How well do first-principles methods describe CeNi9In2 (P4/mbm)?

Band gap. Calculations give 0.00 eV with DFT (r2SCAN). In the lab it is 0 eV (a metal, no gap).